DFT results

When FeCoPBr in Pmm2 is calculated with rev-vdW-DF2, the volume is 17 Å³ per atom.
When orthorhombic YInO3 is calculated with MACE-MPA-0 (machine-learned potential), the volume is 13 Å³ per atom. Experimentally, YInO3 (P63cm) has a volume of 13.86 Å³/atom (diffraction).
We ran EAM (force field) on Mg2Au4AgAl in R-3m, no. 166 and found that its volume is 18 Å³ per atom.
When KICl2 in C2/c, no. 15 is calculated with HSE, the volume is 40 Å³ per atom. Experimentally, KICl2 (P21/c) has a volume of 33.47 Å³/atom (diffraction).
We ran GGA-PBEsol on LiAl2In3S4Se4 in P-4, no. 81 and found that its volume is 24 Å³ per atom.
We ran MACE-MPA-0 (machine-learned potential) on VCr4Mo2 in C2/m, no. 12 and found that its volume is 13 Å³ per atom.
When eta-Ta2N3 is calculated with r²SCAN, the volume is 10 Å³ per atom.
When Hf3UN4 in Pm-3m, no. 221 is calculated with MACE-MPA-0 (machine-learned potential), the volume is 12 Å³ per atom.
We ran PET-MAD-S 1.6+D3(BJ) (machine-learned potential) on CaSnSe2 in P4/mmm, no. 123 and found that its volume is 26 Å³ per atom.
We ran GGA-PBEsol on Rb2PbGe2Se4 in C2/m, no. 12 and found that its volume is 29 Å³ per atom.
When ordered Ga2AlP0.5Sb0.5Bi2 in P1, no. 1 is calculated with GGA-PBEsol, the volume is 29 Å³ per atom.
When BaZrO3 in R-3c, no. 167 is calculated with GGA-PBEsol, the volume is 15 Å³ per atom. Experiment gives BaZrO3 (Pm-3m) a volume of 14.73 Å³/atom (diffraction).
When ordered Ga0.75Al0.25N in Cm, no. 8 is calculated with r²SCAN, the volume is 11 Å³ per atom.
We ran SevenNet-0 (machine-learned potential) on CdSiN2 in Pna21 and found that its volume is 12 Å³ per atom.
We ran EAM (force field) on PtPd3Au2 in P4/mmm, no. 123 and found that its volume is 15 Å³ per atom.
We ran PET-OMat-S (machine-learned potential) on Ir4Rh3 in Fmmm and found that its volume is 14 Å³ per atom.
When SrAuP in P-6m2, no. 187 is calculated with r²SCAN, the volume is 23 Å³ per atom.
When Ag2Au7Cu in Pm, no. 6 is calculated with EAM (force field), the volume is 16 Å³ per atom.
We ran GGA-PBEsol on YRhIn in P-62m, no. 189 and found that its volume is 21 Å³ per atom.
We ran GGA-PBEsol on HfZrTiNi in I4/mmm, no. 139 and found that its volume is 17 Å³ per atom.
We ran MACE-MPA-0 (machine-learned potential) on Mg6Ga5Al in Immm, no. 71 and found that its volume is 19 Å³ per atom.
We ran r²SCAN on Ti3MoCu2 in P4/mmm, no. 123 and found that its volume is 15 Å³ per atom.
When Ba2Sc2O2Te3 in C2/m, no. 12 is calculated with r²SCAN, the volume is 27 Å³ per atom.
We ran GGA-PBEsol on ordered Cs0.75Rb0.25ScS2 in R3m, no. 160 and found that its volume is 25 Å³ per atom.